DFT results

In the lab, bulk AlAs (zincblende, F-43m) shows a smallest direct gap of 3.14 eV (300 K, transmission). When a (11-20) slab of wurtzite AlAs (P6_3mc, No. 186) (6.0 Å thick film) is calculated with PBE, the calculated Eg (direct) is 1.352 eV.

We ran LDA on a (0 1 0) slab of IrPtGeSi (P2_1/m, No. 11) (5.4 Å thick film) and found that its calculated electronic band gap is 0.00 eV.

We ran PBEsol on Ir4Pt (I4/m, No. 87) and found that its cell volume per atom is 14.3 Å^3/atom.

We ran PBE on a neutral vacant Ni site in NiAsSe (P2_13, No. 198) (simulation box of 24 atoms) and found that its mean radial shift ⟨Δr⟩ of the defect's first neighbours (negative if inward) is -0.005 angstrom and its greatest distance moved by any host atom is 0.064 angstrom.

As measured, SnSe (alpha phase, Pnma) has a band gap of 1.4 eV (few layers, film, 6 layers, 4.2 K, scanning tunneling spectroscopy). When a sheet of alpha-SnSe (Pnma) (4 layers) is calculated with HSE06@PBE (remark: doubtful: the step to a band edge, which was taken from another method's bands, may not hold here), the calculated electronic band gap is 1.17 eV.

When a (0 1 0) slab of RbBSe3 (P2_1/c, No. 14) (18.4 Å thick film) is calculated with PBE (remark: doubtful: it includes the strain energy of another functional's geometry), the surface energy is 0.07 J/m^2.

We ran PBE on a (10-10) surface slab of PdCrSb2 (thickness of about 7 Å, with substitution of the outermost Sb by As) and found that its magnetic moment per atom is 0.69 μB/atom.

We ran LDA on a neutral interstitial H atom in Ag (27-atom supercell, elemental reference states) (remark: doubtful: it includes the strain energy of another functional's geometry) and found that its E_form is -0.02 eV.

When a (1 1 0) slab of HfSiO4 (I4_1/amd, No. 141) (4.7 Å thick film) is calculated with PBE0@PBE, the electron affinity (EA) is 3.05 eV.

When a (1 0 0) slab of MnP (Pnma, No. 62) (5.2 Å thick film) is calculated with LDA (remark: doubtful), the surface energy is 3.08 J/m^2.

We ran r2SCAN+D3(BJ) on a (1 1 1) slab of YTh3 (Pm-3m, No. 221) (8.6 Å thick film) and found that its surface energy is 1.23 J/m^2.

When a sheet of Sn3H (with F for the outermost H) is calculated with HSE06, the workfunction is 7.39 eV.